formula, symmetry, case, functional, result, observed
In2LiNaTe4, I-4, -, r²SCAN, cell parameter a 6.808 Å; cell length c 12.46 Å; density 4.429 g/cm^3; ⟨d_NN⟩ 2.836 Å, -
AgC2N3, Pnma, uniaxially strained by -1% along [001], r²SCAN, cell parameter a 16.12 Å; cell parameter along the b axis 3.552 Å; cell length c 6.146 Å; density 3.282 g/cm^3; ⟨d_NN⟩ 1.338 Å; shortest C nearest-neighbour distance 1.167 Å, "AgC2N3 (Pnma): a = 16.133, b = 3.612, c = 5.983 Å (diffraction, on the paper's own axes)"
CsFH2Sr, P4/mmm, at p = 1.5 GPa, r²SCAN, cell parameter a 4.740 Å; cell length c 4.726 Å; density 3.778 g/cm^3; ⟨d_NN⟩ 2.562 Å; shortest H nearest-neighbour distance 2.370 Å; distance from hydrogen to the furthest atom in its first coordination sphere 2.370 Å, -
Pb3SeSnTe3, P4/mmm, ε_biax = +2% in the (001) plane, r²SCAN, cell parameter a 4.624 Å; cell length c 12.80 Å; density 7.291 g/cm^3; ⟨d_NN⟩ 3.167 Å; shortest Te nearest-neighbour distance 3.177 Å; distance from tellurium to the furthest atom in its first coordination sphere 3.298 Å, -
O3SiSr, R-3, -, r²SCAN, cell parameter a 4.996 Å; cell length c 16.16 Å; density 4.670 g/cm^3; ⟨d_NN⟩ 1.913 Å, "O3SiSr (monoclinic, C2/c): density = 3.65 g/cm³"
VNbO4, Cmm2, -, r²SCAN, cell parameter a 6.547 Å; cell parameter along the b axis 6.688 Å; cell length c 3.028 Å; density 5.207 g/cm^3; ⟨d_NN⟩ 1.938 Å; average distance between V and its 6 nearest neighbours 2.008 Å, -
SOCl2, P21/m, at 2 GPa, r²SCAN+D3(BJ), cell parameter a 4.036 Å; cell parameter along the b axis 9.894 Å; cell length c 4.207 Å; density 2.360 g/cm^3; ⟨d_NN⟩ 1.773 Å; shortest Cl nearest-neighbour distance 2.106 Å, -
HLi, Fm-3m, -, GGA-PBEsol, cell parameter a 3.974 Å; density 0.841 g/cm^3; ⟨d_NN⟩ 1.987 Å; average distance between H and its 6 nearest neighbours 1.987 Å, "a = 4.08 Å (NaCl type, 298 K), density = 0.778 g/cm³ (single crystal, 298 K, 7Li isotope)"